DFT-PBEsol gives a trigonal Co2Cu(11-20) slab (space group P-3m1, #164) (3.7 Å thin film) a total magnetic moment per atom of 1.21 μB/atom.
DFT-PBEsol gives an orthorhombic Ga4AlAs5(100) slab (space group Imm2, #44) (4.0 Å thin film) an ionisation energy of 5.33 eV.
DFT-PBEsol predicts that L12 PdPt3 has a density of states within about 0.2 eV of the Fermi energy of 1.823 states/eV per atom and an average Fermi velocity of 3.099 10⁵ m/s.
PET-OMAD-S (machine-learned potential) predicts that a N atom occupying a P lattice site (NP) (next to 4 Ga) in orthorhombic Ga3AlP4 (space group Amm2, #38) (substitution level 1/16) has an energy of substitution of 0.70 eV.
DFT (LDA) gives trigonal Cs2LiGaH6 (space group P-3m1, #164) an average electron effective mass of 0.39 m_e.
PET-MAD-S 1.6 (machine-learned potential) predicts that a rhombohedral Hg2SeTe(11-20) slab (space group R3m, #160) (11.2 Å thin film) has a specific surface energy of 0.18 J m⁻².
DFT-PBEsol predicts that a neutral C vacancy (VC) (site 1 of 3) in trigonal ZrTa5C6 (space group P-3m1, #164) (48-atom cell, μi = μi(pure element)) has a formation energy of 0.67 eV.
DFT-PBEsol gives an orthorhombic HfTiSi2(010) slab (space group Pmn2_1, #31) (6.6 Å thin film) a density of states within about 0.2 eV of the Fermi energy of 0.517 states/eV per atom.
vdW-DF-cx predicts that a neutral interstitial H atom (H_i) in cubic scandium trifluoride (space group Pm-3m, #221) (32-atom supercell, Sc-rich conditions) (remark: doubtful: it includes the strain energy of another functional's geometry) has a formation energy of 2.22 eV.
DFT-PBE gives Mg substituting for Ga in GaSb (space group P3m1) (1 in 18) a computed energy separation between the highest filled and lowest empty states of 0.000 eV.
DFT (LDA) predicts that a rock salt zinc(II) oxide(001) slab (space group Fm-3m, #225) (6.4 Å thin film) (remark: doubtful: it includes the strain energy of another functional's geometry) has a specific surface energy of 0.99 J m⁻².
DFT-PBEsol predicts that neutral antisite Al on the Ga sublattice (AlGa) (site 2 of 4) in monoclinic Ga4AlPAs4 (space group Cm, #8) (supercell of 30 atoms) has a mean outward relaxation of the nearest neighbours around the defect of 0.003 Å and a largest displacement magnitude among host-lattice atoms of 0.007 Å.
r²SCAN+rVV10 gives a Br atom occupying a Te lattice site (BrTe) (3-fold site) in rhombohedral PbSb2Te4 (space group R-3m, #166) (substitution level 1/16) a unit-cell edge length a of 4.397 Å, a c-axis lattice parameter of 41.90 Å, a mean dopant-site bond length (CN = 3) of 3.062 Å and a lattice volume change on a per-atom basis of 0.204 %.
PET-OMat-S (machine-learned potential) gives wurtzite cadmium(II) sulfide (space group P6_3mc, #186) a volume per atom of 26.2 Å^3/atom. In the lab, it shows a volume of 25.12 Å³/atom (diffraction).
DFT (LDA) gives orthorhombic HfSnO4 (space group Cmmm, #65) (+3% biaxial strain in the (001) plane, {001} in the parent tetragonal cell) a computed widest gap in the density of states around EF of 1.797 eV and a computed energy separation between the highest filled and lowest empty states of 1.797 eV.
DFT-PBEsol predicts that neutral antisite Sc on the In sublattice (ScIn) in rhombohedral InScO3 (space group R32, #155) (supercell of 40 atoms) has a mean outward relaxation of the nearest neighbours around the defect of -0.053 Å and a largest displacement magnitude among host-lattice atoms of 0.070 Å.
DFT-PBEsol predicts that a tetragonal copper(II) oxide(101) slab (space group P4_2/mmc, #131) (10.1 Å thin film) has a work function of 5.47 eV. Experiment gives CuO (tenorite, C2/c) a work function of 5.3 eV.
DFT-PBE predicts that monoclinic Mg2GeSiN4 (space group Pc, #7) has a volume per atom of 11.4 Å^3/atom.
r²SCAN+rVV10 gives MgSn5O6 (space group Pmm2) a formation energy per atom of -1.60 eV per atom.
SCAN gives a neutral N vacancy (VN) (site 3 of 3) in orthorhombic HfZrTiN3 (space group Imm2, #44) (supercell of 30 atoms) a density of states within about 0.4 eV of the Fermi energy of 0.375 states/eV per atom.
DFT-PBE predicts that the (110) face of thortveitite (scandium pyrosilicate) (5.1 Å thin film) has an ionisation energy of 7.08 eV.
DFT-PBE predicts that monoclinic MgHg2 (space group C2/m, #12) (remark: doubtful: it includes the strain energy of another functional's geometry) has a formation energy per atom of -0.22 eV per atom. In experiments on MgHg2 (I4/mmm), the formation enthalpy is -60.5 kJ/mol (298 K, Knudsen effusion mass spectrometry).
DFT-PBE gives a cubic Co3Fe(111) slab (space group Pm-3m, #221) (4.0 Å thin film) (remark: doubtful: it includes the strain energy of another functional's geometry) a specific surface energy of 2.19 J m⁻².
DFT-PBEsol gives a Si atom occupying an Al lattice site (SiAl) (site 1 of 3) in rhombohedral GaAl3O6 (space group R3, #146) (substitution level 1/12) a unit-cell edge length a of 4.851 Å, a c-axis lattice parameter of 13.16 Å, a mean dopant-site bond length (CN = 6) of 1.828 Å and a lattice volume change on a per-atom basis of 1.096 %.
DFT-PBEsol gives the (110) surface of MnFePdNi (space group Pmm2) (4.3 Å film) a total magnetic moment per atom of 2.05 μB/atom.
optB88-vdW gives monoclinic Sc2InGaAl2N6 (space group C2, #5) (remark: doubtful: it includes the strain energy of another functional's geometry) a formation energy per atom of -1.14 eV per atom.
DFT-PBEsol predicts that tetragonal RuCoAl2 (space group P4/mmm, #123) has a formation energy per atom of -0.60 eV per atom.
PBE+D3(BJ) gives an ultrathin sheet of rhombohedral TlGaGe2Te2 (space group R3m, #160) (thickness of 2 layers) a cleavage energy of 0.35 J m⁻².
DFT-PBE gives tetragonal Sn3Si (space group P-4m2, #115) a volume per atom of 32.1 Å^3/atom.
DFT-PBE gives monoclinic Ta2NbVO10 (space group Pm, #6) a mean interatomic distance between niobium and its 5 nearest neighbouring atoms of 1.935 Å and a mean interatomic distance between vanadium and its 5 nearest neighbouring atoms of 1.825 Å.
PET-OMAD-S (machine-learned potential) predicts that tetragonal In3PSb2 (space group I-4m2, #119) has a volume per atom of 31.3 Å^3/atom.
HSE06@PBE gives a sheet of Mo2S3Se (space group Pm) (2 layers) (remark: doubtful) an ionisation energy of 5.12 eV.